Computed values

In experiments on HfS2 (P-3m1), the highest zone-centre phonon is 336 cm⁻¹ (single crystal, Raman scattering).
Q: What does rev-vdW-DF2 give for 1T-HfS2 [P-3m1] (remark: without LO-TO splitting)?
A: The highest zone-center phonon frequency is 329 cm⁻¹.

Q: What does GGA-PBEsol give for hexagonal Ca2Cd2AlAs [#174] (+0.5% (0001) biaxial strain)?
A: The strain normal to the (0001) plane is -0.489 %.

Task: estimate the PBEsol+D3 result for trigonal ordered GaTe0.5Se0.5 [#156].
Answer: formation energy -0.43 eV per atom

When unstrained Cu2ZnSnSe4 (I-42m) is measured, the volume is 22.93 Å³/atom (diffraction).
Task: estimate the PET-OMAD-S (machine-learned potential) result for kesterite CZTSe (-1.5% [001] uniaxial strain).
Answer: volume 22.6 Å³ per atom

Task: estimate the SevenNet-l3i5 (machine-learned potential) result for rhombohedral La2HgSnO6 [#148].
Answer: shear modulus (Hill average) 17.13 GPa, Young's modulus (Hill average) 48.16 GPa, elastic constant C11 160.8 GPa, elastic constant C12 113.3 GPa, elastic constant C13 41.71 GPa and elastic constant C33 104.7 GPa

When unstrained GaP0.5As0.5 (alloy, F-43m) is measured, the band gap is 2.0 eV (300 K).
Q: What does HSE06@PBE give for orthorhombic ordered GaP0.5As0.5 [#31] (+2.4% [010] uniaxial strain)?
A: The calculated band gap is 1.79 eV.

Task: estimate the SCAN result for BiFe2AlO6 [R3] (-0.8% biaxial strain in the (0001) plane).
Answer: hole mass (harmonic mean over directions) 1.401 m_e and largest spin moment on one atom 3.978 μB

Task: estimate the AM05 result for rhombohedral indium fluoride (InF3) [#167] (under 15 GPa pressure).
Answer: lowest optical phonon at the zone centre (negative if imaginary) -33.72 cm⁻¹

Q: What does r2SCAN+rVV10 give for tetragonal ordered PbZr0.5Ti0.5O3 [#99] (-1.2% (001) biaxial strain)?
A: The lowest optical phonon at the zone centre (negative if imaginary) is 41.57 cm⁻¹.

Task: estimate the r²SCAN result for tetragonal LaRhAs [#109] (-1.5% [110] uniaxial strain).
Answer: density of states within about 0.2 eV of the Fermi level 0.495 states/eV per atom, energy relative to the unstrained cell 1.443 meV/atom and uniaxial stress, positive in tension -1.373 GPa

Task: estimate the rigid-ion Morse (force field) result for hexagonal MgZn2O3 [#186] (+3% equibiaxial strain in (10-10), other strain components zero).
Answer: energy relative to the unstrained cell 17.91 meV/atom and mean in-plane stress, positive in tension 7.628 GPa

Q: What does PBE+D3(BJ) give for tetragonal AuSe3 [#123]?
A: The formation energy is 0.08 eV per atom.

Task: estimate the GGA-PBEsol result for orthorhombic Ti2W5 [#69].
Answer: formation energy -0.04 eV per atom

Q: What does GGA-PBE give for cubic LiTl2InF6 [#225] (+1% [001] uniaxial strain)?
A: The density is 6.780 g/cm³, the mean distance to the nearest neighbour is 2.302 Å, the shortest distance from In to its first shell of neighbours is 2.119 Å, the longest distance from In to its first shell of neighbours is 2.119 Å and the mean transverse strain is -0.440 %.

Task: estimate the RPBE+D3 result for tetragonal ordered AlAs0.5Sb0.5 [#115] (constrained to the Ga2AsSb lattice).
Answer: lowest optical phonon at the zone centre (negative if imaginary) 78.96 cm⁻¹

Task: estimate the LDA result for Sc2Se2Te [R-3m] (remark: without LO-TO splitting).
Answer: highest zone-center phonon frequency 276 cm⁻¹

Task: estimate the LDA result for WMoTe4 [P-6m2] (+1.5% biaxial strain in the (0001) plane) (remark: doubtful).
Answer: mean electron effective mass 0.50 electron masses

Q: What does PET-MAD-S 1.6 (machine-learned potential) give for rhombohedral RuNiGe4 [#166] (+2% [11-20] uniaxial strain)?
A: The energy relative to the unstrained cell is 1.095 meV/atom and the uniaxial stress, positive in tension is 1.086 GPa.

Task: estimate the rigid-ion Morse (force field) result for tetragonal Ba2ZrSnO6 [#123] (+2% axial strain along [110] at fixed cross-section).
Answer: energy relative to the unstrained cell 5.146 meV/atom and uniaxial stress, positive in tension 5.507 GPa

Experimentally, unstrained Cu2O (cuprite, Pn-3m) has an electron mass of 0.99 m_e.
Q: What does GGA-PBEsol give for cubic cuprous oxide (Cu2O) [#224] (+2.4% (110) biaxial strain)?
A: The mean electron effective mass is 1.05 electron masses.

Task: estimate the GGA-PBE result for Mg2ZnO3 [P-3m1] (+2% uniaxial strain along [0001]) (remark: without LO-TO splitting).
Answer: highest zone-center phonon frequency 593 cm⁻¹

Task: estimate the LDA result for tetragonal ordered Si0.25Ge0.75 [#115] (remark: doubtful: the gap is so narrow that the bands may be crossed or inverted).
Answer: calculated smallest direct gap 0.499 eV

Q: What does PBE0 give for Na2TaNbO6 [Fm-3m]?
A: The calculated smallest direct gap is 3.994 eV.

Q: What does PET-OMat-S (machine-learned potential) give for Cu2InGaTe4 [I-4]?
A: The volume is 29.7 Å³ per atom.

Task: estimate the GGA-PBEsol result for Cu4In3Sn [Pmm2] (-2% uniaxial strain along [100]).
Answer: calculated band gap 0.00 eV

Task: estimate the vdW-DF-C09 result for monoclinic ScCu2AlO4 [#10].
Answer: volume 11.3 Å³ per atom

Task: estimate the WC result for MoO2 [Fm-3m].
Answer: largest spin moment on one atom 1.514 μB

Task: estimate the GGA-PBEsol result for hexagonal potassium peroxide (KO) [#189].
Answer: static dielectric constant 6.9

Q: What does HSE06@PBE give for orthorhombic SnC2O6 [#21]?
A: The calculated smallest direct gap is 4.015 eV.

Task: estimate the LDA result for HfMoN2 [P-6m2] (+1.6% biaxial strain in the (10-10) plane).
Answer: density of states within about 0.2 eV of the Fermi level 0.271 states/eV per atom and mean Fermi velocity 2.581 10⁵ m/s

Task: estimate the GGA-PBEsol result for monoclinic Zr2NbCN2 [#8] (67% unlike-species pairs, Cm ordering).
Answer: calculated band gap 0.00 eV

Task: estimate the GGA-PBE result for GeSi2N4 [Pm] (+0.75% biaxial strain in the (100) plane).
Answer: lattice constant a 7.772 Å, lattice constant b 3.010 Å, lattice constant c 7.878 Å, density 3.847 g/cm³, mean distance to the nearest neighbour 1.762 Å and shortest distance from Ge to its first shell of neighbours 1.826 Å